Task: estimate the PBEsol result for W3Ni (Pm-3m).
Answer: computed band gap 0.00 eV

Q: What does B3LYP give for trigonal Mo<sub>2</sub>SSe<sub>2</sub>Te (P3m1)?
A: The computed band gap is 1.28 eV.

Task: estimate the PBE result for tetragonal O<sub>5</sub>TiW (I4mm).
Answer: computed band gap 0.72 eV

Q: What does r2SCAN give for Li2PbGeSe4 (I-4)?
A: The computed band gap is 0.90 eV.

Q: What does r2SCAN give for cubic CsI<sub>3</sub>Sn?
A: The computed band gap is 0.51 eV.

Task: estimate the HSE03 result for monoclinic Al<sub>2</sub>B<sub>3</sub>N<sub>3</sub>P<sub>2</sub> (Cm) (under 15 GPa).
Answer: computed band gap 1.16 eV

Q: What does PBEsol give for Rh5PtB6 (R32) (-0.5% biaxial strain in the (0001) plane)?
A: The computed band gap is 0.00 eV.

Task: estimate the PBE result for hexagonal C<sub>2</sub>W<sub>3</sub>Zr (P6<sub>3</sub>/mmc).
Answer: computed band gap 0.00 eV

Q: What does PBE+D3 give for Si2N2O (Cmc21) (+1% biaxial strain in the (100) plane)?
A: The computed band gap is 4.95 eV.

Q: What does r2SCAN+D3(BJ) give for hexagonal NbSe<sub>2</sub>Te<sub>2</sub>Y (P-6m2) (under 6 GPa)?
A: The computed band gap is 0.00 eV.

Task: estimate the PBEsol result for trigonal CCdSSi (P3m1) (-1.5% [0001] uniaxial strain).
Answer: computed band gap 0.74 eV

Task: estimate the PBEsol result for rhombohedral Ga<sub>2</sub>InO<sub>6</sub>Sc (R3).
Answer: computed band gap 2.50 eV

Q: What does HSE06@PBE give for trigonal Ge<sub>2</sub>HfO<sub>8</sub>Si (P3) (biaxial ε<sub>∥</sub> = +2.4%, (0001) plane)?
A: The computed band gap is 5.21 eV.

Q: What does mBJ give for monoclinic GeO<sub>4</sub>Sn (C2)?
A: The computed band gap is 4.66 eV.

Q: What does revPBE give for monoclinic CoNi<sub>2</sub>PtSi<sub>4</sub> (P2<sub>1</sub>/m) (biaxial ε<sub>∥</sub> = +1.6%, (001) plane)?
A: The computed band gap is 0.00 eV.

Q: What does PBE+SOC give for tetragonal WSi2 (I4/mmm) (-1.6% biaxial strain in the (001) plane)?
A: The computed band gap is 0.00 eV.
As measured, WSi2 (hexagonal, P6222) has a band gap of 0.4 eV (film, resistivity vs temperature).

Q: What does r2SCAN+D3(BJ) give for chalcopyrite GeP<sub>2</sub>Zn (I-42d) (+1% [001] uniaxial strain)?
A: The computed band gap is 1.43 eV.
In the lab, unstrained GeP2Zn (I-42d) shows a band gap of 2.2 eV.

Task: estimate the HSE06 result for monoclinic Ge<sub>2</sub>N<sub>4</sub>Si (Pm) (+1% [010] uniaxial strain).
Answer: computed band gap 4.64 eV

Q: What does PBE+D3 give for a 2D form of S<sub>2</sub>Sn (ε<sub>biax</sub> = +4% in plane)?
A: The computed band gap is 1.61 eV.

Q: What does r2SCAN give for columbite O<sub>2</sub>Ti?
A: The computed band gap is 3.08 eV.
Measurements on O2Ti (Pbcn) find a band gap of 3.18 eV (powder, nanostructure, valence-loss EELS and UV-VIS diffuse reflectance).

Q: What does GW (G0W0 from PBE) give for trigonal Br<sub>2</sub>Pb (P-3m1)?
A: The computed band gap is 3.58 eV.
Measurements on Br2Pb (Pnma) find a band gap of 4.23 eV (from exciton spectrum).

Q: What does LDA give for monoclinic GeMn<sub>2</sub>Ni<sub>4</sub>Zn (C2/m) (+2.4% strain along [001], no Poisson relaxation)?
A: The computed band gap is 0.00 eV.

Q: What does PBEsol give for orthorhombic Hf<sub>3</sub>O<sub>8</sub>Sn (Pmm2) (-2% [100] uniaxial strain)?
A: The computed band gap is 2.46 eV.

Task: estimate the HSE06 result for ZrO2 (P42/nmc) (-3.6% biaxial strain in the (001) plane).
Answer: computed band gap 6.06 eV
Experimentally, unstrained ZrO2 (tetragonal, P42/nmc) has a band gap of 5.8 eV.

Task: estimate the TPSS result for tetragonal Ba<sub>2</sub>O<sub>6</sub>SnTi (P4/mmm) (+2% [100] uniaxial strain).
Answer: computed band gap 2.43 eV

Task: estimate the r2SCAN+rVV10 result for Sb2CoNiO6 (P4mm).
Answer: computed band gap 0.00 eV

Task: estimate the WC result for hexagonal RhRu<sub>3</sub> (P-6m2) (biaxial ε<sub>∥</sub> = -0.5%, (0001) plane).
Answer: computed band gap 0.00 eV

Q: What does HSE06@PBE give for rhombohedral Al<sub>2</sub>LuO<sub>6</sub>Y (R3)?
A: The computed band gap is 6.11 eV.

Task: estimate the LDA result for anatase HfO<sub>2</sub> (biaxial ε<sub>∥</sub> = +0.5%, (001) plane).
Answer: computed band gap 4.38 eV
In the lab, unstrained HfO2 (monoclinic, P21/c) shows a band gap of 5.7 eV.

Task: estimate the HSE06@PBE result for tetragonal Al<sub>2</sub>LaO<sub>6</sub>Y (I-42m) (under 4.5 GPa).
Answer: computed band gap 5.47 eV

Task: estimate the PBEsol result for monoclinic Ge<sub>4</sub>Ni<sub>3</sub>Pd (Pm) (under 5 GPa).
Answer: computed band gap 0.00 eV

Task: estimate the PBEsol result for NiAs-type BiNi (biaxial ε<sub>∥</sub> = -0.8%, (11-20) plane).
Answer: computed band gap 0.00 eV
In experiments on unstrained BiNi (B8_1, P63/mmc), the band gap is 0 eV (a metal, no gap).